According to DFT (PBEsol), the (110) surface of zinc-blende gallium(III) arsenide (6.0 Å thick film) has an ionisation energy of 5.00 eV. As measured, it has an ionisation energy of 5.47 eV ((110) face, 300 K, photoelectric threshold).
At the PBE+D3(BJ) level, the (010) surface of Mg5ZnO6 (space group Cmmm) (6.3 Å film) shows an ionisation energy of 4.26 eV.
According to hybrid DFT (HSE06), the (11-20) surface of SrLi4CTe (space group R3m) (8.5 Å film) (remark: doubtful: the cells may differ in a second way, such as a distortion that only some of them made, so their differences needn't come from the stated change) has an ionisation energy of 2.97 eV.
At the revPBE+D3(BJ) level, an isolated sheet of bismuth(III) telluride (space group R-3m, #166) (3L) shows an ionisation energy of 4.62 eV. Measurements on Bi2Te3 (R-3m) find an ionisation energy of 5.3 eV (photoemission threshold).
At the r²SCAN+D4 level, a sheet of Sb2Se3 (space group Pnma) (2 layers) shows an ionisation energy of 5.13 eV. In the lab, Sb2Se3 (orthorhombic, Pbnm setting, Pnma) shows an ionisation energy of 5.13 eV ((100) face, XPS valence band edge and secondary electron cut-off).
At the r²SCAN+D3(BJ) level, an isolated sheet of Hf1 Se6 Zr2 (space group R-3, #148) (layer number N = 1) shows an ionisation energy of 5.95 eV.
According to HSE06@PBE, the (100) surface of Al3 As2 Sb1 (space group Imm2, #44) (4.1 Å thick film) has an ionisation energy of 5.84 eV.
According to hybrid DFT (HSE06), the (11-20) surface of GaAl4Sb5 (space group R3m) (8.8 Å film) has an ionisation energy of 5.21 eV.
At the DFT (PBEsol) level, a (110)-oriented film of strontium telluride (thickness ~9 Å, Zn replacing the outermost Sr atoms) shows an ionisation energy of 5.71 eV.
At the DFT (LDA) level, the (100) surface of potassium tetrachloroaurate(III) (space group I4/mcm, #140) (3.5 Å thick film) shows an ionisation energy of 7.09 eV.
At the HSE03 level, an isolated sheet of Sc2 Se1 Te2 shows an ionisation energy of 5.57 eV.
At the HSE06@PBE level, the (11-20) surface of Al1 Ga1 N2 (space group R-3m, #166) (8.8 Å thick film) shows an ionisation energy of 5.52 eV.
At the DFT (LDA) level, an isolated sheet of Ga1 In1 Se1 Te1 (space group R3m, #160) (layer number N = 1) (remark: doubtful) shows an ionisation energy of 5.56 eV.
At the DFT (PBE) level, the (110) surface of In1 N3 Sc1 Y1 (space group I4mm, #107) (4.7 Å thick film) shows an ionisation energy of 3.59 eV.
At the DFT (LDA) level, the (11-20) surface of Cd3 S2 Se1 (space group P-3m1, #164) (3.9 Å thick film) shows an ionisation energy of 5.49 eV.
At the DFT (PBE) level, the (010) surface of Cd1 O2 Zn1 (space group Cm, #8) (8.6 Å thick film) shows an ionisation energy of 5.71 eV.
At the r²SCAN+rVV10 level, an isolated sheet of molybdenum diselenide shows an ionisation energy of 5.58 eV.
At the DFT (PBEsol) level, the (11-20) surface of As2 Ga3 P1 (space group P3m1, #156) (3.9 Å thick film) shows an ionisation energy of 5.34 eV.
At the DFT (LDA) level, the (010) surface of Al4 As1 P1 Sb2 (space group Cm, #8) (6.2 Å thick film) shows an ionisation energy of 5.16 eV.
At the DFT (PBE) level, the (010) surface of Ag2O3 (space group Fdd2) (6.5 Å film) shows an ionisation energy of 6.63 eV.
According to DFT (r2SCAN), the (010) surface of Al1 B1 N2 (space group Cm, #8) (4.0 Å thick film) has an ionisation energy of 4.93 eV.
At the optB88-vdW level, the (110) surface of gallium tantalate (space group I41/amd, #141) (6.8 Å thick film) shows an ionisation energy of 7.74 eV.
At the SCAN level, the (10-10) surface of 2H-aluminum nitride (10.8 Å thick film) shows an ionisation energy of 5.87 eV. In experiments on AlN (P63mc), the ionisation energy is 9.5 eV (air-exposed epitaxial film, unchanged after sputter and anneal, synchrotron ARUPS).
According to WC, the (100) surface of Al1 As1 Ga2 Sb2 (space group Imm2, #44) (6.4 Å thick film) has an ionisation energy of 4.64 eV.
According to DFT (PBEsol), an isolated sheet of Pd1 Pt1 Se2 Te2 (remark: doubtful) has an ionisation energy of 5.10 eV.
According to DFT (PBE), the (11-20) surface of Ge3 Si1 (space group P3m1, #156) (H-terminated 4.0 Å slab) has an ionisation energy of 5.46 eV.
According to DFT (PBE), the (100) surface of Ge1 O4 Si1 (space group P21, #4) (13.0 Å thick film) has an ionisation energy of 6.52 eV.
At the DFT (PBEsol) level, the (0001) surface of beta-silicon nitride (4.4 Å thick film) shows an ionisation energy of 5.89 eV.
According to PBE0@PBE, an isolated sheet of 2H β-gallium(II) selenide (layer number N = 1) has an ionisation energy of 6.66 eV. Measurements on GaSe (phase not stated) find an ionisation energy of 5.4 eV.
At the DFT (PBE) level, the (010) surface of Al1 As2 Ga2 Sb1 (space group Cm, #8) (4.2 Å thick film) shows an ionisation energy of 5.20 eV.
According to hybrid DFT (HSE06), an isolated sheet of GST124 (space group R3m, #160) (layer number N = 1) (remark: doubtful) has an ionisation energy of 5.43 eV.
At the DFT (PBE) level, the (010) surface of Sb4 Se1 Te5 (space group C2/m, #12) (8.5 Å thick film) shows an ionisation energy of 4.91 eV.